Simulation summary

As measured, MnSO4 (Cmcm) has a volume of 12.09 Å³/atom (diffraction). Within r²SCAN+U, MnSO<sub>4</sub> in Cmcm is found to have a volume of 12 Å³ per atom.
Na2Nb3O6 in P-62m was studied in r²SCAN, where its volume equals 12 Å³ per atom.
Within r²SCAN, La<sub>2</sub>W<sub>2</sub>C<sub>3</sub> in C2/m is found to have a volume of 17 Å³ per atom.
Within PBE, MnO<sub>3</sub>Cl in Cmc2<sub>1</sub> is found to have a volume of 24 Å³ per atom.
Experimentally, EuF2 (Fm-3m) has a volume of 16.23 Å³/atom (diffraction). Within PBE, EuF<sub>2</sub> in Fm-3m is found to have a volume of 17 Å³ per atom.
Li<sub>2</sub>Y<sub>4</sub>As<sub>2</sub>Te<sub>3</sub> in Imm2 was studied in PBE, where its volume equals 26 Å³ per atom.
Within PBE, Ta<sub>2</sub>SiO<sub>7</sub> in F222 is found to have a volume of 15 Å³ per atom.
When Mn2O3 (Ia-3) is measured, the volume is 10.44 Å³/atom (diffraction). Mn<sub>2</sub>O<sub>3</sub> in Fdd2 was studied in r²SCAN+rVV10, where its volume equals 10 Å³ per atom.
EuCr<sub>2</sub>As<sub>2</sub> in I4/mmm was studied in r²SCAN, where its volume equals 20 Å³ per atom.
Within r²SCAN, CaLu<sub>2</sub>H<sub>6</sub> in I4/mmm is found to have a volume of 11 Å³ per atom.
V<sub>4</sub>C<sub>2</sub>N in P2/c (ISPIN = 1) was studied in r²SCAN, where its volume equals 10 Å³ per atom.
Within PBE, Ta<sub>3</sub>Mo<sub>2</sub>Ga<sub>3</sub>C in P6<sub>3</sub>/mcm is found to have a volume of 15 Å³ per atom.
Sr3ZnS4 in R3m was studied in r²SCAN+rVV10, where its volume equals 26 Å³ per atom.
When Ba2MgWO6 (Fm-3m) is measured, the volume is 13.35 Å³/atom (diffraction). double perovskite Ba<sub>2</sub>MgWO<sub>6</sub> was studied in r²SCAN, where its volume equals 13 Å³ per atom.
Zr<sub>5</sub>BeSn<sub>3</sub> in P6<sub>3</sub>/mcm was studied in r²SCAN, where its volume equals 21 Å³ per atom.
LaBiCo<sub>2</sub>O<sub>6</sub> in P4mm was studied in r²SCAN+U, where its volume equals 13 Å³ per atom.
Hf<sub>6</sub>CoIn in P4/mmm was studied in r²SCAN, where its volume equals 21 Å³ per atom.
Mg<sub>3</sub>MnO<sub>4</sub> in Pmn2<sub>1</sub> was studied in r²SCAN+rVV10, where its volume equals 12 Å³ per atom.
Within r²SCAN+U, LaAc3Fe4O12 in P42/mmc is found to have a volume of 13 Å³ per atom.
ZrReAl in Cmcm was studied in PBE, where its volume equals 17 Å³ per atom.
Experiment gives GdPt (Pnma) a volume of 22.25 Å³/atom (diffraction). Within r²SCAN, GdPt in Pnma is found to have a volume of 23 Å³ per atom.
Sr<sub>6</sub>Sn<sub>2</sub>OF in Fm-3m was studied in r²SCAN, where its volume equals 28 Å³ per atom.
YRh<sub>4</sub>Cd in F-43m was studied in r²SCAN, where its volume equals 17 Å³ per atom.
Experimentally, URu3B2 (P6/mmm) has a volume of 12.81 Å³/atom (diffraction). Within PBE, URu3B2 in P6/mmm is found to have a volume of 13 Å³ per atom.